Simulation summary

compound  method  G_Hill [GPa]  VRH-averaged elastic modulus E [GPa]  stiffness matrix element C11 [GPa]  stiffness matrix element C12 [GPa]  stiffness matrix element C44 [GPa]  measured
c-boron nitride  PET-OMAD-S (machine-learned potential)  337.1  772.6  707.3  191.8  403.4  shear modulus = 405 GPa (cubic, polycrystal, 298 K, binderless sintered, grain size 2-12 um), Young's modulus = 850 GPa (cubic, polycrystal, bulk, 100 nm indent depth, nanoindentation), C11 = 820 GPa, C12 = 190 GPa (cubic (c-BN)), C44 = 480 GPa (cubic)